Calculated properties

Experimentally, MgCl2 (P-3m1) has a volume of 22.68 Å³/atom (diffraction).
Task: estimate the PBE+D3(BJ) result for CdI2-type magnesium chloride.
Answer: cell volume per atom 22.2 Å3/atom

Q: What does PBE+D3 give for the (100) surface plane of PbSi2C3 (#44) (9.8 Å film)?
A: The conduction band minimum below the vacuum level is 4.84 eV.

Q: What does PBE give for the (110) surface plane of D03 TaW3 (6.7 Å film)?
A: The specific surface energy is 3.32 J/m^2.

Experiment gives BN (cubic, F-43m) an electron affinity of -0.3 eV.
Q: What does HSE06 give for a two-dimensional crystal of r-boron nitride (1 layer)?
A: The conduction band minimum below the vacuum level is 1.00 eV.

Task: estimate the PET-OMat-S (machine-learned potential) result for Pb3Sn2Se2S3 (C2/m).
Answer: bulk modulus K 48 GPa

Q: What does PBE give for O on the N site (site 2 of 2) in beta-silicon nitride (1 in 16)?
A: The ΔE_sub is 1.15 eV.

Task: estimate the LDA result for a neutral N vacancy (next to 1 Si) in Zr3Si3N8 (R3) (28-atom cell, from the pure elements) (remark: doubtful: it includes the strain energy of another functional's geometry).
Answer: defect formation energy 3.92 eV

Q: What does MACE-MPA-0+D3(BJ) (machine-learned potential) give for Al4AsP3 (#215)?
A: The polycrystalline longitudinal sound velocity is 7.531 km s⁻¹, the aggregate shear-wave velocity V_S is 3.912 km s⁻¹ and the Debye temperature derived from elastic moduli is 474.5 K.